First-principles data

crystal; symmetry; system; theory; calculated band gap [eV]; measured
BiSbTe₃; P2/m; -; HSE06+D3(BJ); 0.64; -
α-Mg₂C₃; -; +2.25% shear strain between [001] and [010]; DFT-LDA; 1.62; -
Ca₂NiPtGa; Imm2; at 6 GPa; HSE; 0.00; -
NiAs-type MgTe; P63/mmc; +1.5% biaxial strain in the (0001) plane; evGW0@r²SCAN; 1.85; unstrained MgTe (phase not stated): band gap = 3.49 eV
WN; P6₃mc; -; rVV10; 0.00; -
CaLa2SbN; P4/mmm; -; HSE; 0.00; -
GaAl₂P₂Sb; I4̄m2; at 3 GPa; DD-RSH-CAM; 1.52; -
Ba₂RhVO₆; Fm3̄m; -; r²SCAN; 0.59; -
Cu2HfP2; P-3m1; at 2 GPa; HSE12s; 0.00; -
CuNiGe₃O₈; Cm; -0.75% biaxial strain in the (100) plane; HSE; 3.58; -
SnPt2S2Se4; C2; -; B1WC; 1.50; -
ordered W₀.₂Mo₀.₈C; P6̄m2; -; HSE; 0.00; -
CdI2-type HfS₂; -; -; rev-vdW-DF2; 0.98; band gap = 2.06 eV (an indirect gap, at 20 K, by optical transmittance and thermoreflectance, on a single crystal)
Ti₃Au₂NiInAl₂; Amm2; on the lattice of Ti3Ir2NiInAl2; HSE; 0.00; -
In3PAsSb; Cm; -; CAM-B3LYP; 2.58; -
K₂NaNbO₈; I4̄2m; -; optB88-vdW+U; 2.62; -
Al5BiAs2Se3; Pmm2; -; MS1; 0.95; -
Na2PbI4; Cmmm; +2.4% biaxial strain in the (001) plane, other dimensions held; HSE; 3.69; -
SiS2; P42/nmc; -; HSE06+D3(BJ); 2.61; -
Al₆Si₅; R3̄c; -; evGW0@r²SCAN; 0.85; -
MgHg7SSe7; P3m1; on the lattice of MgCd7SSe7; PBEsol+U; 0.00; -
CdAs2; I4122; +1.6% uniaxial strain along [001], other dimensions held; HSE; 0.75; unstrained CdAs2 (I4122): band gap = 1.0 eV (298 K)
PdPbF₆; R3̄m; -; GGA-PBEsol; 1.35; -
ordered Zr₀.₅Ti₀.₅Te₂; P2/m; -1% uniaxial strain along [001]; r²SCAN+D3(BJ); 0.00; -